Calculated properties

[PBEsol] NaCl-type HLi: Poisson's ratio (Voigt–Reuss–Hill average) = 0.072, polycrystalline longitudinal elastic wave velocity v_l = 10.78 km/s, aggregate shear-wave velocity V_S = 7.325 km/s, Debye temperature Θ_D from the average sound velocity = 1197 K; vs measured: Poisson's ratio = 0.086 (polycrystal, 298 K, 6Li isotope, ultrasound), longitudinal speed of sound = 10.15 km/s (polycrystal, 298 K, 7Li isotope, Voigt average of single-crystal constants, ultrasound), transverse speed of sound = 6.83 km/s (polycrystal, 298 K, 7Li isotope, Voigt average of single-crystal constants, ultrasound), Debye temperature = 953 K (0 to 300 K, calorimetric, 7LiH, average over temperature range)
[PBE] LaAl6 (Pm-3m): E_form = 0.5 eV atom⁻¹
[r²SCAN] Y2C electride (R-3m): a-axis lattice constant = 3.618 Å, lattice parameter c = 18.39 Å, crystallographic density D_x = 4.536 g/cc, mean nearest-neighbor separation = 2.486 Å; vs measured: a = 3.616, c = 17.965 Å
[LDA] BGaP2 (P-4m2): V/N = 15 Å³ per atom